r2SCAN+rVV10 gives VZr2S3Se3 in #156 an atomic volume of 22.6 Å³/atom.
mBJ predicts that Ca2Cu4SeO3 in #8 has a calculated band gap of 0.00 eV.
DFT (r2SCAN) gives rhombohedral LaAlO3 in R-3c (+2% uniaxial strain along [11-20]) a lowest zone-centre optic mode frequency (negative when imaginary) of 52.88 1/cm, a directionally averaged lattice thermal conductivity κL at 300 K of 10.40 W/m·K, a phonon thermal conductivity perpendicular to the c-axis at 300 K of 10.27 W/m·K, a lattice thermal conductivity κL along c at 300 K of 10.66 W/m·K and a Tr(κL)/3 at 300 K with zero isotopic mass variance of 10.40 W/m·K. Experimentally, unstrained LaAlO3 (R-3c) has a thermal conductivity of 9 W/(m K) (295 K) and a thermal conductivity of 0.32 W/(cm K) (single crystal, substrate at superconducting YBCO bolometer operating temperature).
DFT (PBEsol) predicts that Hf3TiMo2Pt2 in I4mm has an atomic volume of 17.1 Å³/atom.
mBEEF predicts that CsInI2 in R-3m has a calculated band gap of 3.14 eV.
optB88-vdW gives SnV3C2Ge2 in #25 a density of states within about 0.2 eV of the Fermi energy of 0.841 states/eV per atom, a spin polarisation of the electronic states near the Fermi level of 2.70 % and a largest atomic spin magnetic moment of 1.013 Bohr magnetons.
hybrid DFT (HSE06) gives InHBr in #71 a calculated smallest valence-to-conduction band gap at the same k-point of 2.184 eV.
PET-MAD-S 1.6 (machine-learned potential) gives Zr3C2 in P-3m1 (-1.5% biaxial strain in the (11-20) plane) an atomic volume of 15.6 Å³/atom.
r2SCAN-L predicts that SnSiO3 in #148 has an atomic volume of 14.1 Å³/atom.
DFT (PBEsol) predicts that BaTl2Se4 in #66 (remark: without LO-TO splitting) has a highest phonon wavenumber at q = 0 (without LO–TO splitting) of 200 1/cm.
AM05 gives Ga3AlPAs3 in #156 ((0001)-plane biaxial strain: -1%) a calculated band gap of 0.98 eV.
r2SCAN-L gives Na2ZnSiS2Se2 in #42 (remark: doubtful: it includes the strain energy of another functional's geometry) a formation enthalpy of -0.92 eV atom⁻¹.
MS-PBEl predicts that Nb3Ir5 in #38 has an atomic volume of 15.1 Å³/atom.
DFT (r2SCAN) predicts that Ba4HfSnO8 in #65 has an electron band mass of 0.54 m_0.
rVV10 predicts that H4SnP2F2 in #12 has an atomic volume of 14.6 Å³/atom.
DFT (LDA) predicts that SbPSSe2 in #8 has a highest zone-center phonon frequency of the computed cell of 325.0 1/cm.